| formula | symmetry | case | method | remark | result | lab value |
|---|---|---|---|---|---|---|
| B2 RuTi | No. 221 | - | r²SCAN | - | mean atomic volume 14.4 Å^3/atom | volume 14.47 Å³/atom (diffraction) |
| tetragonal Ru₃Ag | No. 123 | - | MACE-MPA-0 (machine-learned potential) | without LO-TO splitting | top zone-centre optical mode 157 1/cm | - |
| α-Ti | P63/mmc | -1.2% biaxial strain in the (0001) plane | r²SCAN | - | ρλ figure of merit for basal-plane transport 13.69 10⁻¹⁶ Ω m²; c-axis resistivity–mean free path product 10.22 10⁻¹⁶ Ω m²; strain energy 3.284 meV per atom; mean biaxial stress (tension positive) -2.674 GPa | - |
| tetragonal Ag₂CuIn | No. 119 | in the Ag₂CuAl lattice | PBE | - | theoretical E_g 0.00 eV | - |
| tetragonal Na₂HgS₂ | No. 139 | - | PBE | - | CBM effective mass 0.34 m₀ | - |
| 2H-SiC | - | (0001)-plane biaxial strain: +1% | PBEsol | - | v_t (polycrystal) 7.569 km/s; elastic-constant Debye temperature T_D 1131 K | unstrained SiC (phase not stated): transverse speed of sound 7.49 km/s, Debye temperature 1150 K (300 K) |
| hexagonal Os | No. 194 | - | PBEsol | - | mean atomic volume 13.9 Å^3/atom | volume 13.99 Å³/atom (diffraction) |
| trigonal Pt₂Al₃ | No. 164 | - | LDA | doubtful: it includes the strain energy of another functional's geometry | ΔH_f -1.01 eV/atom | formation enthalpy -475 kJ/mol, or -0.9846 eV/atom (quoted from the de Boer and Pretorius compilations) |
| trigonal AlBP₂ | No. 156 | - | PBEsol | - | mean atomic volume 15.8 Å^3/atom | - |
| rock-salt SnSb | - | - | PET-OMAD-S (machine-learned potential) | - | Hill-averaged shear modulus G_H 27.15 GPa; Young's modulus (Voigt–Reuss–Hill average) 69.89 GPa; c11 126.8 GPa; c12 18.68 GPa; c44 16.45 GPa; ν_VRH 0.287 | - |
| Ti₂AlN MAX phase | - | - | MACE-MPA-0 (machine-learned potential) | - | ΔH_f -1.20 eV/atom | - |
| L12 Ni₃Si | - | +0.8% [111] uniaxial strain | PET-MAD-S 1.6 (machine-learned potential) | - | strain energy 0.702 meV per atom; σ (uniaxial, tension positive) 2.715 GPa | - |